Crystal  Symmetry  System  Method  Result  experiment
BaCaMg2  P4/mmm  -  DFT-r2SCAN  mean atomic volume 36.3 Å³/atom  -
magnesium selenate  I4̄  -  DFT-HSE06  calculated smallest direct gap 6.274 eV  -
LiSrSi  P6₃/mmc  -  PET-OMat-S (machine-learned potential)  mean atomic volume 24.9 Å³/atom  -
ZnAg₃La₄  P4/mmm  -  DFT-r2SCAN  calculated E_gap 0.00 eV  -
GaOsZr  P6̄2m  -  SevenNet-l3i5 (machine-learned potential)  compression modulus 182 GPa  -
titanium orthosilicate  F4̄3m  -  DFT (LDA)  mean atomic volume 20.3 Å³/atom  -
Lu₃O₄Br  P4/mmm  -  rMS-RPBEl  average electron effective mass 0.37 m0  -
InPS₃  C2/m  -  r2SCAN+D3(BJ)  calculated smallest direct gap 1.261 eV  -
AuBaO₂  C2/m  -  DFT-r2SCAN  Debye temperature derived from elastic moduli 225.9 K  -
ordered BaTeSe₀.₅S₁.₅  Fmm2  -  DFT-PBEsol  mean atomic volume 28.0 Å³/atom  -
HfAuCu4  F-43m  +1% biaxial strain in the (001) plane  PET-OMat-S (machine-learned potential)  E_strain 2.046 meV/atom; mean in-plane stress (negative in compression) 2.294 GPa  -
SnSr₂S₄  P2₁/m  -  DFT-PBEsol  mean atomic volume 26.1 Å³/atom  SnSr2S4 (Ama2): volume 26.61 Å³/atom (diffraction)